Calculations on HfTi7Si8 [Pmmm] (+1.6% uniaxial strain along [010]) with DFT (PBEsol) yield a mean atomic volume of 14.5 Å3/atom. Calculations on Pb2ZrTiO6 [I4mm] (+1.5% [001] uniaxial strain, lateral dimensions fixed) with DFT (PBE) (remark: doubtful) yield an electron effective mass m* of 0.97 m0. Calculations on antifluorite Mg2Sn (P = 2 GPa) with revTPSS yield a mean atomic volume of 24.9 Å3/atom. As measured, Mg2Sn (Fm-3m) at ambient pressure has a volume of 25.80 Å³/atom (diffraction). With PET-OMat-S (machine-learned potential), we obtain for Eu6AgIn [P-6m2] a softest optical mode frequency at q = 0 (negative if unstable) of -32.45 cm⁻¹. Calculations on tetragonal PbTiO3 [P4mm] (-1.5% biaxial strain in the (001) plane) with GW (G₀W₀@PBE) yield a theoretical E_g of 3.33 eV. With DFT (PBEsol), we obtain for a 2D sheet of GeSb2SeTe3 (remark: doubtful) an ionization potential (IP) of 4.43 eV. With PBE+D3(BJ), we obtain for Li4BaN2 [I41/amd] (+1% biaxial strain in the (110) plane) (remark: doubtful) a hole conductivity effective mass (directional harmonic mean) of 2.020 m0. With PET-MAD-S 1.6 (machine-learned potential), we obtain for wurtzite MgO [P63mc] a c44 of 63.28 GPa, a polycrystalline Poisson's ratio ν (Hill average) of 0.330, a polycrystalline longitudinal sound velocity of 7.812 km/s, a v_t (polycrystal) of 3.937 km/s and a Θ_D (elastic) of 577.5 K. In experiments on MgO (Fm-3m), the longitudinal speed of sound is 9.5 km/s (298 K) and the Debye temperature is 945 K (300 K, from elastic constants). In experiments on MgO (periclase, Fm-3m), the transverse speed of sound is 5.997 km/s (polycrystal, 298 K, ultrasonic interferometry). In experiments on MgO (phase not stated), the Poisson's ratio is 0.18 (zero pressure). With DFT (PBEsol), we obtain for alpha-quartz SiO2 [P3_221] (uniaxial strain ∥ [0001]: +2.4%) an ε(0) of 4.6. When unstrained SiO2 (quartz, P3121) is measured, the static permittivity is 4.6 (at 1 kHz). Calculations on BaSrHf2O6 [P4/mmm] with PET-OMat-S+D3(BJ) (machine-learned potential) yield a mean atomic volume of 14.3 Å3/atom. Calculations on HfNi12Al3 [P4/mmm] with DFT (PBE) yield a mean atomic volume of 11.6 Å3/atom. With r2SCAN+rVV10, we obtain for CrO3 [Ama2] (remark: doubtful) a hole conductivity effective mass (directional harmonic mean) of 2.269 m0. Calculations on rhombohedral GeSb2Te4 with rev-vdW-DF2 yield a density ρ of 6.307 g/cm3, a ⟨d_NN⟩ of 3.008 Å, a cell length a of 4.286 Å, a length of lattice vector c of 41.04 Å and an avg. NN distance at the Ge site (6 neighbors) of 2.997 Å. Measurements on it find a density of 6.467 g/cm³ (stable, layered, calculated from lattice parameters) and a = 4.24, c = 41.125 Å (stable, layered). Calculations on ScAlN2 [P4/mmm] ((110) plane strained biaxially by -1.6%) with DFT-LDA yield a hole conductivity effective mass (directional harmonic mean) of 0.238 m0, a total energy per atom referenced to zero strain of 8.180 meV per atom and an average in-plane stress (tensile positive) of -8.786 GPa. With DFT-LDA, we obtain for Ni5Ge3 [C2/c] a mean atomic volume of 11.6 Å3/atom. Calculations on TaZrCu [I4mm] with WC yield a mean density of states in a window of roughly ±0.2 eV centred on E_F of 0.932 states/eV per atom.